DFT results

Crystal, Symmetry, Case, Theory, Result, experiment
Ag2HgSnSe4 (silver mercury tin selenide), Pmn21, -, PBE, volume 29.1 Å³/atom, volume = 27.13 Å³/atom (diffraction)
CdCrO4, Cmcm, -, PBE, density 4.19 g/cm³; energy above competing phases -162 meV/atom; cohesive energy 4.50 eV/atom, "density = 4.5 g/cm³ (orthorhombic, 298 K)"
MgCo2O3, P-3m1, -, r²SCAN+U, computed least direct gap 3.28 eV, -
intermetallic Fe2NiIrPt, Cm, -, r²SCAN, volume 13.1 Å³/atom, -
Ba2AgWO6 (barium silver tungsten oxide), C2/m, -, r²SCAN, computed band gap 0.56 eV, -
TcCl4, Pbca, -, r²SCAN+rVV10, volume 24.3 Å³/atom, volume = 24.69 Å³/atom (diffraction)
LiScZn2Sn2, P3m1, no spin, r²SCAN, formation energy -0.41 eV/atom, -
Ba2MnPuO6 (barium manganese plutonium oxide), Fm-3m, -, r²SCAN+U, volume 14.7 Å³/atom, -
Ag3V2F14, P3, -, r²SCAN+U, density 3.81 g/cm³; energy above competing phases 63 meV/atom, -
intermetallic Gd2Ni17, R-3m, -, r²SCAN, shear modulus 85 GPa; Young's modulus 220 GPa, -
Li2Lu4O7, C2/c, -, r²SCAN, magnetic moment 0.00 μB/atom, -
CuBr (copper bromide), Fddd, -, r²SCAN, magnetic moment 0.00 μB/atom, -